Experimentally, unstrained YPt2B2C (I4/mmm) has a = 3.79, c = 10.71 Å. With DFT-r2SCAN, we obtain for YPt2B2C (space group I4/mmm) (+1% uniaxial strain along [001]) a lattice parameter along the a axis of 3.767 angstrom, a unit-cell parameter c of 10.91 angstrom, a density ρ of 10.99 g/cm3, a mean nearest-neighbour (NN) spacing of 1.937 angstrom, a d$_{min}$(C–first shell) of 1.480 angstrom and a first-shell C bond distance (max.) of 1.480 angstrom.
With HSE06+D3, we obtain for Be$_2$F$_3$I (space group No. 8) (+0.5% uniaxial deformation along [010]) a lattice parameter along the a axis of 11.62 angstrom, a cell parameter along the b axis of 4.652 angstrom, a unit-cell parameter c of 4.773 angstrom, a density ρ of 2.765 g/cm3, a mean nearest-neighbour (NN) spacing of 1.703 angstrom and a d$_{min}$(Be–first shell) of 1.548 angstrom.
Calculations on GaInTe$_2$ (space group No. 23) with DFT-PBEsol yield a lattice parameter along the a axis of 6.844 angstrom, a cell parameter along the b axis of 8.128 angstrom, a unit-cell parameter c of 8.178 angstrom, a density ρ of 6.421 g/cm3, a mean nearest-neighbour (NN) spacing of 2.863 angstrom and a shortest distance between gallium and a neighbouring atom of 2.667 angstrom.
With DFT-PBEsol, we obtain for SnLi$_2$GeS$_4$ (space group No. 8) a lattice parameter along the a axis of 7.787 angstrom, a cell parameter along the b axis of 9.155 angstrom, a unit-cell parameter c of 5.888 angstrom, a density ρ of 3.397 g/cm3, a mean nearest-neighbour (NN) spacing of 2.335 angstrom and a β angle of the conventional unit cell of 129.0 deg.
Calculations on Eu$_2$SiN$_2$O$_2$ (space group No. 164) (2 GPa) with DFT-PBEsol yield a lattice parameter along the a axis of 3.734 angstrom, a unit-cell parameter c of 8.892 angstrom, a density ρ of 6.062 g/cm3, a mean nearest-neighbour (NN) spacing of 1.977 angstrom, a d$_{min}$(Eu–first shell) of 2.255 angstrom and a first-shell Eu bond distance (max.) of 2.541 angstrom.
Calculations on C12H16NiO2S8 (space group P-1) (at 2 GPa) with r2SCAN+D3(BJ) yield a lattice parameter along the a axis of 7.302 angstrom, a cell parameter along the b axis of 7.559 angstrom, a unit-cell parameter c of 8.604 angstrom, a density ρ of 2.010 g/cm3, a mean nearest-neighbour (NN) spacing of 1.294 angstrom and a d$_{min}$(C–first shell) of 1.087 angstrom.
With r2SCAN+D3(BJ), we obtain for C$_7$H$_8$N$_4$O (space group No. 4) (remark: doubtful: two programs disagree under rVV10) a lattice parameter along the a axis of 4.253 angstrom and a β angle of the conventional unit cell of 96.23 deg.
With DFT-r2SCAN, we obtain for FeLuGe$_2$ (space group No. 63) (ε$_{biax}$ = -4.5% in the (001) plane) a lattice parameter along the a axis of 3.868 angstrom, a cell parameter along the b axis of 16.04 angstrom, a unit-cell parameter c of 4.305 angstrom, a density ρ of 9.350 g/cm3, a mean nearest-neighbour (NN) spacing of 2.413 angstrom and a d$_{min}$(Lu–first shell) of 2.923 angstrom.
With DFT-r2SCAN, we obtain for PdTa (space group No. 129) a lattice parameter along the a axis of 3.288 angstrom, a unit-cell parameter c of 6.065 angstrom, a density ρ of 14.56 g/cm3, a mean nearest-neighbour (NN) spacing of 2.695 angstrom and a shortest distance between palladium and a neighbouring atom of 2.695 angstrom.
Calculations on InAl$_3$Ru$_2$Ag (space group No. 38) (ε$_{biax}$ = +2.4% in the (001) plane) with DFT-r2SCAN yield a lattice parameter along the a axis of 4.747 angstrom, a cell parameter along the b axis of 4.741 angstrom, a unit-cell parameter c of 19.66 angstrom, a density ρ of 7.591 g/cm3, a mean nearest-neighbour (NN) spacing of 2.641 angstrom and a d$_{min}$(Ag–first shell) of 2.703 angstrom.
With DFT-r2SCAN, we obtain for Fr2AgCl6 (space group Fm-3m) (at 3 GPa) a lattice parameter along the a axis of 9.908 angstrom, a density ρ of 5.235 g/cm3, a mean nearest-neighbour (NN) spacing of 2.666 angstrom, a d$_{min}$(Cl–first shell) of 2.427 angstrom, a first-shell Cl bond distance (max.) of 2.427 angstrom and a (V − V$_0$)/V$_0$ of -13.48 %.
When Pd2Si (Fe2P type, P-62m) is measured, the density is 9.589 g/cm³ (X-ray density). With DFT-PBEsol, we obtain for Pd2Si (space group Fm-3m) a lattice parameter along the a axis of 5.658 angstrom, a density ρ of 8.836 g/cm3 and a mean nearest-neighbour (NN) spacing of 2.450 angstrom.